BaW2Se6 (C2/m) by GGA-PBEsol (remark: doubtful) -> electron effective mass 0.78 m0
NiPd5Ag2 (P2/m) by optB86b-vdW+SOC -> average DOS within approximately ±0.2 eV of the Fermi level 1.299 states/eV per atom, largest atomic spin magnetic moment 0.905 Bohr magnetons, largest single-atom μ_orb (magnitude) 0.120 Bohr magnetons
Zr2CO (R-3m) by r2SCAN+rVV10 -> average DOS within approximately ±0.2 eV of the Fermi level 0.280 states/eV per atom, average v_F 6.740 10⁵ m/s, orientationally averaged unscreened plasma frequency 5.920 eV, ω_p (basal plane) 6.783 eV, bare c-axis plasma frequency ω_p,c 3.619 eV, ⟨ρλ⟩ (orientational average) 12.12 10⁻¹⁶ Ω m²
BaAl2O4 (Ama2), -1% biaxial strain in the (001) plane by AM05 -> volume 15 Å³ per atom [expt.: unstrained BaAl2O4 (P6322): volume 14.88 Å³/atom (diffraction)]
Pb3Ge2S2Se3 (R3m) by r²SCAN -> volume 26 Å³ per atom
ZrTiZnGa (I-4m2) by r2SCAN+SOC -> formation energy from the elements -0.4 eV per atom
NiSn (Cmcm) by GGA-PBEsol -> average DOS within approximately ±0.2 eV of the Fermi level 0.483 states/eV per atom, average v_F 6.314 10⁵ m/s
Ti3Hf2N4 (P-3m1) by OFR2 -> volume 11 Å³ per atom
Bi3Sb2Se (P-3m1) by SCAN -> volume 31 Å³ per atom
Li2HgSnSSe3 (Cm) by PET-OMAD-S (machine-learned potential) -> lowest optical-branch frequency at the BZ center (negative for an imaginary mode) 39.16 cm⁻¹
BiKSe2 (R3m), at p = 3 GPa by GW (G₀W₀@r2SCAN) -> computed E_g (direct) 2.244 eV [expt.: BiKSe2 (alloy, Fm-3m) at ambient pressure: band gap 0.84 eV (diffuse reflectance)]
Ag3Cu2Mg3 (P-62m) by SevenNet-0 (machine-learned potential) -> volume 17 Å³ per atom
CoSbS4 (C2/m), with the lattice vectors of CoAsS4 by LMBJ -> computed E_g (direct) 1.556 eV
GaZn2Cd (P4/mmm) by GGA-PBEsol (remark: without LO-TO splitting) -> maximum zone-center phonon frequency (no LO-TO splitting) 219 cm⁻¹
OsFrF6 (R-3m), +2% biaxial (10-10) strain at constant perpendicular cell length by r²SCAN -> total magnetic moment per atom 0.4 μB per atom
GaZnAg2 (Cmmm) by HSE06 (remark: doubtful: it relaxed to a cell whose proportions differ from the given one's by over 8%) -> volume 17 Å³ per atom
CdSrSi (I-4m2) by PET-MAD-S 1.6 (machine-learned potential) -> c44 29.44 GPa, Voigt-Reuss-Hill Poisson ratio ν_VRH 0.236, aggregate compressional wave velocity V_P 4.277 km/s, transverse acoustic velocity v_T in polycrystalline form 2.515 km/s, elastic Debye temperature θ_D 278.3 K
CuInGeTe3Se (P1) by LDA -> volume 28 Å³ per atom
ordered Cs0.5K0.5NaTe (P4mm) by GGA-PBEsol -> c13 13.56 GPa, c33 24.44 GPa, c44 6.37 GPa, Voigt-Reuss-Hill Poisson ratio ν_VRH 0.300, aggregate compressional wave velocity V_P 2.803 km/s, transverse acoustic velocity v_T in polycrystalline form 1.497 km/s
TiCo2Al3 (P4/mmm) by GGA-PBEsol -> basal-plane ρλ 13.87 10⁻¹⁶ Ω m², ρ_0λ along c 15.82 10⁻¹⁶ Ω m², Voigt-Reuss-Hill Poisson ratio ν_VRH 0.239, aggregate compressional wave velocity V_P 7.391 km/s, transverse acoustic velocity v_T in polycrystalline form 4.330 km/s, elastic Debye temperature θ_D 612.2 K
ZnCaSrAs2 (Cmc21), +1.6% biaxial (100) strain at constant perpendicular cell length by GGA-PBEsol -> ΔE vs. the undeformed cell 3.974 meV/atom, mean biaxial stress (tension positive) 1.585 GPa
Zr2C (Fd-3m), with the lattice vectors of Ti2C by GGA-PBEsol -> computed energy gap 0.0 eV
ScC2 (P6/mmm) by r²SCAN -> average DOS within approximately ±0.2 eV of the Fermi level 0.332 states/eV per atom, average v_F 6.683 10⁵ m/s
ZrScN2 (R-3m) by PET-MAD-S 1.6 (machine-learned potential) -> bulk modulus K 212 GPa